Ga2In2AsSb3 (P4mm) / PBEsol / lattice parameter a: 4.130 Å / c lattice constant: 11.50 Å / theoretical density: 6.852 g cm⁻³ / mean nearest-neighbor separation: 2.744 Å
USiS (P4/nmm), +2.4% biaxial strain in the (001) plane / PBEsol / lattice parameter a: 3.800 Å / c lattice constant: 7.753 Å / theoretical density: 8.844 g cm⁻³ / mean nearest-neighbor separation: 2.706 Å / shortest center-to-vertex distance in the S coordination polyhedron: 2.716 Å / longest S bond length in the first coordination shell: 2.732 Å; vs expt.: unstrained USiS (P4/nmm): a = 3.767, c = 8.285 Å (diffraction); unstrained USiS (tetragonal, P4/nmm): density = 8.42 g/cm³ (calculated from X-ray cell)
NiPt4Mn3 (Cmmm), uniaxial strain ∥ [100]: +3.6% / PBEsol / lattice parameter a: 7.626 Å / unit-cell parameter b: 7.613 Å / c lattice constant: 3.797 Å / theoretical density: 15.12 g cm⁻³ / mean nearest-neighbor separation: 2.680 Å / shortest center-to-vertex distance in the Mn coordination polyhedron: 2.673 Å
TcEuGe (Pnma) / PBE+U / lattice parameter a: 7.685 Å / unit-cell parameter b: 4.448 Å / c lattice constant: 7.258 Å
In3B3N4P2 (Amm2), P = 5 GPa / r²SCAN+D3(BJ) / lattice parameter a: 5.079 Å / unit-cell parameter b: 2.830 Å / c lattice constant: 23.02 Å / theoretical density: 4.967 g cm⁻³ / mean nearest-neighbor separation: 1.714 Å / shortest center-to-vertex distance in the N coordination polyhedron: 1.372 Å
C5H13N3O3 (P-1) / r²SCAN+D3(BJ) / lattice parameter a: 6.422 Å / unit-cell parameter b: 6.677 Å / c lattice constant: 10.33 Å / theoretical density: 1.298 g cm⁻³ / mean nearest-neighbor separation: 1.109 Å / shortest center-to-vertex distance in the C coordination polyhedron: 1.088 Å; vs expt.: a = 6.439, b = 6.765, c = 10.527 Å (single crystal, 120 K, single-crystal X-ray diffraction, on the paper's own axes)
Ti3Mo2 (R-3m) / r2SCAN / lattice parameter a: 4.499 Å / c lattice constant: 13.91 Å / theoretical density: 6.852 g cm⁻³ / mean nearest-neighbor separation: 2.645 Å
GeC (P3m1) / r²SCAN+rVV10 / lattice parameter a: 2.880 Å / c lattice constant: 10.60 Å / theoretical density: 5.536 g cm⁻³ / mean nearest-neighbor separation: 1.868 Å / shortest center-to-vertex distance in the C coordination polyhedron: 1.729 Å / longest C bond length in the first coordination shell: 1.974 Å